{"compound": "hexagonal Na3P", "space_group": "P63/mmc", "system": "(0001) surface, 8.8 Å film", "method": "DFT (LDA)", "ionization potential [eV]": 2.45}
{"compound": "Ti2PdNiSi4", "space_group": "Pm", "system": "neutral Ti vacancy (11-fold site), 32-atom cell", "method": "DFT-PBEsol", "density of states within about 0.4 eV of the Fermi energy [states/eV per atom]": 0.433}
{"compound": "FeCo(0 1 0) slab", "space_group": "Cmmm, No. 65", "system": "film thickness 15.9 Å", "method": "DFT-PBEsol", "average distance from each atom to its closest neighbor [angstrom]": 2.395, "film thickness t from the outermost nuclear positions [angstrom]": 14.02, "minimum distance between any two atoms [angstrom]": 2.346}
{"compound": "ordered ZnS₀.₇₅Se₀.₂₅(0 1 0) slab", "space_group": "Cm, No. 8", "system": "film thickness 9.8 Å", "method": "DFT (LDA)", "CBM depth below vacuum [eV]": 3.93}
{"compound": "LiAgTe", "space_group": "F-43m", "system": "(110) surface, 6.9 Å film", "method": "HSE06@PBE", "calculated minimum direct energy gap [eV]": 2.209}
{"compound": "Al₂Zr₄CS", "space_group": "P-3m1, No. 164", "method": "DFT-PBE", "density of states within about 0.4 eV of the Fermi energy [states/eV per atom]": 0.477}
{"compound": "α-AlF3", "space_group": "R-3c", "system": "neutral Al vacancy, 32-atom cell, F-rich", "method": "SevenNet-l3i5+D3(BJ) (machine-learned potential)", "formation enthalpy [eV]": 3.18}
{"compound": "ordered PtGe₀.₅Si₀.₅", "space_group": "Pmma, No. 51", "method": "DFT-PBE", "density of states within about 0.2 eV of the Fermi energy [states/eV per atom]": 0.183}
{"compound": "MnHgO₃", "space_group": "Pm-3m, No. 221", "method": "DFT-PBE", "remark": "doubtful", "density of states within about 0.4 eV of the Fermi energy [states/eV per atom]": 0.347, "spin polarization around the Fermi energy [%]": 58.67}
{"compound": "Sc2GaAlN4", "space_group": "P4/mmm", "system": "(110) surface, 6.5 Å film", "method": "MACE-MPA-0 (machine-learned potential)", "specific surface energy [J/m^2]": 0.91}
{"compound": "Ti₃CN₂(0 0 1) slab", "space_group": "I4/mmm, No. 139", "system": "film thickness 19.1 Å", "method": "DFT-PBEsol", "density of states within about 0.2 eV of the Fermi energy [states/eV per atom]": 0.337}
{"compound": "AlTiAs(0 1 0) slab", "space_group": "Fdd2, No. 43", "system": "film thickness 8.9 Å", "method": "revPBE", "density of states within about 0.2 eV of the Fermi energy [states/eV per atom]": 0.806}
{"compound": "Pd₂ZnMn(1 1 0) slab", "space_group": "Pmmm, No. 47", "system": "film thickness 4.5 Å", "method": "DFT-PBE", "magnetic moment [μB/atom]": 1.13}
{"compound": "gamma-GaSe", "system": "As on the Se site (site 2 of 2), 1 out of 14", "method": "r²SCAN+D3(BJ)", "calculated largest E_g near the Fermi energy [eV]": 1.024, "calculated E_LUMO − E_HOMO [eV]": 0.000, "experiment": "undoped GaSe (R3m): band gap 2.1 eV (Photoluminescence)"}
{"compound": "ordered In₀.₅Al₀.₅GaO₃", "space_group": "R3, No. 146", "method": "SevenNet-0 (machine-learned potential)", "enthalpy of formation [eV atom⁻¹]": -2.05}
{"compound": "C54 TiSi2", "space_group": "Fddd", "method": "optB86b-vdW", "remark": "doubtful: it includes the strain energy of another functional's geometry", "enthalpy of formation [eV atom⁻¹]": -0.56, "experiment": "formation enthalpy -42.9 kcal/mol, or -0.62 eV/atom (orthorhombic)"}
{"compound": "BiCaS₂F", "space_group": "P4/nmm, No. 129", "system": "freestanding sheet, 1 ML", "method": "PBE+D3(BJ)", "m_e* [m₀]": 0.11}
{"compound": "Pt₂SnS₃Se₃", "system": "freestanding sheet", "method": "DFT-PBEsol", "remark": "doubtful", "CBM depth below vacuum [eV]": 4.49}
{"compound": "Zn₂CdSe₃", "space_group": "P3m1, No. 156", "system": "Bi on the Se site (next to 4 Zn), 1 out of 12", "method": "PBE0", "remark": "doubtful", "total magnetic moment per cell [Bohr magnetons]": 0.000, "largest single-site spin moment (m_max) [Bohr magnetons]": 0.000}
{"compound": "ordered Mg₀.₅Hg₀.₅Se", "space_group": "P3m1, No. 156", "method": "WC", "atomic volume [Å³/atom]": 28.3}
{"compound": "Al₁₂W(0 0 1) slab", "space_group": "Im-3, No. 204", "system": "film thickness 11.3 Å", "method": "DFT-PBEsol", "density of states within about 0.2 eV of the Fermi energy [states/eV per atom]": 0.398}
{"compound": "Al₅GaP₆", "space_group": "Cm, No. 8", "system": "neutral P-site vacancy (site 5 of 6), 36-atom supercell, elemental reference states", "method": "DFT-PBEsol", "remark": "doubtful: it includes the strain energy of another functional's geometry", "formation enthalpy [eV]": 4.02}
{"compound": "Mg4SiGe3N8", "space_group": "P1", "method": "DFT-PBEsol", "m_e* [m₀]": 0.27}
{"compound": "ordered Al₀.₅In₁.₅PO₅", "space_group": "P1, No. 1", "method": "HSE06@PBE", "calculated band gap E_g [eV]": 3.51}
{"compound": "Ti₄ZrHfN₆", "space_group": "C2/m, No. 12", "system": "neutral Hf-on-Ti antisite (site 1 of 2), 24-atom simulation cell", "method": "DFT-r2SCAN", "density of states within about 0.4 eV of the Fermi energy [states/eV per atom]": 0.366}
{"compound": "Cu₃Ag₃N₂", "space_group": "P-4m2, No. 115", "system": "Mg on the Ag site (site 2 of 2), 1 out of 12", "method": "DFT-PBE", "substitution energy E_sub [eV]": -1.10}
{"compound": "In5GaSe6", "space_group": "Cm", "system": "sheet, 1 layer", "method": "PBE+D3(BJ)", "remark": "doubtful", "ionization potential [eV]": 5.89}
{"compound": "MgGeN₂(11-20) slab", "space_group": "R3m, No. 160", "system": "film thickness 4.8 Å", "method": "HSE06@PBE", "calculated band gap E_g [eV]": 1.81, "experiment": "MgGeN2 (Pna21): band gap 4.28 eV (film, optical transmittance)"}
{"compound": "NiAl₂", "space_group": "P-3m1, No. 164", "method": "DFT (LDA)", "density of states within about 0.4 eV of the Fermi energy [states/eV per atom]": 0.440}
{"compound": "Hf2TaNbTi4O16", "space_group": "Imm2", "method": "MACE-MPA-0 (machine-learned potential)", "bulk modulus K [GPa]": 181}
{"compound": "W2Se3Te", "space_group": "P3m1", "system": "neutral Se vacancy (site 3 of 3), 24-atom cell, from the pure elements", "method": "DFT-PBEsol", "remark": "doubtful: it includes the strain energy of another functional's geometry", "formation enthalpy [eV]": 3.32}
{"compound": "hexagonal Gd₂O₃(0001) slab", "space_group": "P-3m1, No. 164", "system": "film thickness 6.0 Å", "method": "DFT-PBE", "CBM depth below vacuum [eV]": 2.98, "experiment": "Gd2O3 (Ia-3): electron affinity 2.5 eV"}